HSE06 gives CaCuP (space group P63/mmc) a calculated least direct gap of 1.35 eV.

r²SCAN+U gives ULuCl8 (space group I-4, #82) a density of 4.71 g/cm³ and an energy above competing phases of 91 meV/atom.

r2SCAN predicts that Ir3Fe5 (space group Im-3m, #229) has a lead of parallel spins with both orders on one structure of 70.2 meV per magnetic atom, a change of the lead of parallel spins for each 1% more volume of 1.92 meV per magnetic atom, an excess volume of parallel spins over the opposed order of 0.97 % and a size of the moments with parallel spins over that in the opposed order of 1.19.

r2SCAN predicts that Ba2CdAlSi2 (space group Pmm2) has a calculated band gap of 0.00 eV.

BEEF-vdW gives L12 Pt3Hf (space group Pm-3m, #221) a density of 19.09 g/cm³ and a states at Fermi level of 0.06 per eV per atom.

r²SCAN+U predicts that RuFeLiO4 (space group Imma, #74) has a density of 5.09 g/cm³ and an energy above competing phases of 57 meV/atom.

r²SCAN+U predicts that TcMnI3Br3 (space group P3, #143) has a magnetic moment of 0.00 μB/atom.

PBE predicts that Y2Lu3P4 (space group P-3m1, #164) has a formation energy of -1.40 eV/atom.

r2SCAN gives K2PtF6 (potassium hexafluoroplatinate(IV)) (space group P-3m1, #164) a density of 4.88 g/cm³ and a cohesive energy of 3.79 eV/atom.

r²SCAN+rVV10 predicts that AgTaO3 (silver tantalate) (space group R-3c, #167) has a calculated band gap of 2.27 eV.

PBE predicts that RhOsTa2 (space group P4/mmm, #123) has a magnetic moment of 0.00 μB/atom.

r2SCAN predicts that Ir4KB4 (space group I4/m, #87) has a formation energy of -0.21 eV/atom.

HSE06 gives SrRb2SbI (space group P4/nmm, #129) a calculated band gap of 2.04 eV.

r²SCAN+rVV10 gives HgSrF4 (space group Pmc21, #26) a calculated band gap of 2.94 eV.

r2SCAN predicts that CoFe2MnB4 (space group Pm, #6) has a volume of 8.0 Å³/atom.

r2SCAN gives K4V2O7 (potassium pyrovanadate) (space group C2/m, #12) a density of 2.51 g/cm³, an energy above competing phases of 87 meV/atom and a cohesive energy of 4.89 eV/atom.

PBE predicts that RhCrF6 (space group R-3, #148) has a calculated band gap of 0.86 eV.

r²SCAN+rVV10 gives CrMnAgO5 (space group C2/c, #15) a density of 5.27 g/cm³, an energy above competing phases of 96 meV/atom, a cohesive energy of 4.70 eV/atom and a states at Fermi level of 0.05 per eV per atom.

r²SCAN+rVV10 predicts that Li11Bi2I5 (space group R3m) has a density of 3.73 g/cm³, an energy above competing phases of 39 meV/atom and a cohesive energy of 2.67 eV/atom.

Experimentally, AlCsSiO4 (Pna21) has a volume of 16.22 Å³/atom (diffraction). r²SCAN+rVV10 gives AlCsSiO4 (space group C2/m, #12) a volume of 16.1 Å³/atom.

r²SCAN+U predicts that Bi4CuCoO8 (space group P4cc) has a calculated least direct gap of 1.52 eV.

HSEsol gives Y4Te3S4 (space group C2/m, #12) a calculated least direct gap of 2.09 eV, a density of 4.87 g/cm³ and an energy above competing phases of 1 meV/atom.

r²SCAN+U predicts that V2NbO6 (space group Pc, #7) has a calculated least direct gap of 0.38 eV.

r2SCAN predicts that LaFe12 (space group I4/mmm) has a formation energy of 0.08 eV/atom.